Q: What does HSE06@PBE give for Ca<sub>3</sub>O<sub>9</sub>Sn<sub>2</sub>Zr (Cmmm)?
A: The calculated bandgap is 4.09 eV.

Task: estimate the r²SCAN+rVV10 result for MoS<sub>4</sub>W (P-3m1) (under biaxial strain of +0.5% in the (0001) plane).
Answer: calculated bandgap 0.85 eV
Experiment gives unstrained MoS4W (alloy, P63/mmc) a band gap of 1.4 eV (photoluminescence at ambient conditions).

Task: estimate the B3PW91 result for Ge<sub>4</sub>SSe<sub>2</sub>Te (Pm).
Answer: calculated bandgap 1.51 eV

Q: What does GGA-PBE give for Cu<sub>4</sub>LiY (F-43m)?
A: The calculated bandgap is 0.00 eV.

Q: What does LDA give for cubic HfO2 (Fm-3m) (at 3 GPa)?
A: The calculated bandgap is 3.63 eV.
Measurements on HfO2 (phase not stated) find a band gap of 6.0 eV (gate dielectric).

Q: What does GGA-PBE give for a 2D slab of CdI<sub>2</sub> (biaxial strain ε<sub>∥</sub> = -1%)?
A: The calculated bandgap is 2.45 eV.

Q: What does LDA give for CuGaSe2 (Cm)?
A: The calculated bandgap is 0.00 eV.
In experiments on CuGaSe2 (I-42d), the band gap is 1.68 eV (bulk).

Task: estimate the r²SCAN+rVV10 result for In<sub>2</sub>SeTe (R3m).
Answer: calculated bandgap 0.40 eV

Task: estimate the revPBE result for BaPbTiSnO6 (Ama2).
Answer: calculated bandgap 2.83 eV

Q: What does LDA give for zircon-type O<sub>4</sub>PSc (I4<sub>1</sub>/amd) (+1% equibiaxial strain in (001), other strain components zero)?
A: The calculated bandgap is 4.62 eV.
As measured, unstrained O4PSc (I41/amd) has an optical gap of 7.5 eV (powder, exciton peak in VUV luminescence excitation spectrum).

Q: What does PBE0@PBE give for HfO<sub>8</sub>Zr<sub>3</sub> (Amm2)?
A: The calculated bandgap is 6.87 eV.

Q: What does LDA+U give for HfO<sub>7</sub>Sr<sub>3</sub>Ti (I4mm) (under biaxial strain of +2.4% in the (001) plane)?
A: The calculated bandgap is 2.02 eV.

Task: estimate the HSE06@PBE result for Ge<sub>3</sub>N<sub>8</sub>Si<sub>2</sub>Sn (C2).
Answer: calculated bandgap 3.36 eV

Q: What does GW (G0W0 from PBE) give for epsilon-FeSi (P213) (-4.5% uniaxial strain along [111]) (remark: doubtful: the gap is so narrow that the bands may be crossed or inverted)?
A: The calculated bandgap is 0.06 eV.
In experiments on unstrained FeSi (P213), the band gap is 0.04 eV (approximate, correlated semiconductor, low-temperature gap).

Task: estimate the r²SCAN result for hexagonal close-packed Rh (at p = 6 GPa).
Answer: calculated bandgap 0.00 eV
Measurements on Rh (Fm-3m) at ambient pressure find a band gap of 0 eV (a metal, no gap).

Task: estimate the PBE+D3(BJ) result for Ga<sub>5</sub>InS<sub>2</sub>Se<sub>4</sub> (Cm).
Answer: calculated bandgap 0.90 eV